Simulation summary

Crystal & Space group & Case & Functional & Bulk modulus K [GPa] & lab value \\
\hline
SiZr2N & Immm & - & MACE-MPA-0 (machine-learned potential) & 177 & - \\
SiSeO & P31 & - & PET-MAD-S 1.6 (machine-learned potential) & 46 & - \\
antiperovskite Lu$_{3}$AlC & Pm$\bar{3}$m & - & PBEsol & 94 & - \\
cadmium selenide (CdSe) & P6$_{3}$/mmc & - & LDA & 62 & CdSe (P63mc): bulk modulus = 53.4 GPa \\
Ba3CaGe2O8 & P-3m1 & - & PBEsol & 82 & - \\
Hf5C4As & Immm & - & PBEsol & 211 & - \\
LiNbO3-type MgTiO$_{3}$ & - & - & rigid-ion Morse (force field) & 195 & MgTiO3 (R-3): bulk modulus = 161 GPa (single crystal, high-pressure single-crystal X-ray diffraction) \\
strontium nickel oxide (Sr$_{2}$NiO$_{4}$) & Fd$\bar{3}$m & - & SevenNet-l3i5 (machine-learned potential) & 92 & - \\
RbNiO$_{6}$I & P312 & at the lattice parameters of KNiO$_{6}$I & r2SCAN & 84 & - \\
rubidium thallium scandium sulfide (RbTlSc$_{2}$S$_{4}$) & P$\bar{6}$m2 & - & PET-MAD-S 1.6+D3(BJ) (machine-learned potential) & 52 & - \\
Rb2LiAlH6 & Fm-3m & - & PBEsol & 31 & - \\
SnGe$_{2}$SiO$_{8}$ & Cmmm & - & PBEsol & 229 & - \\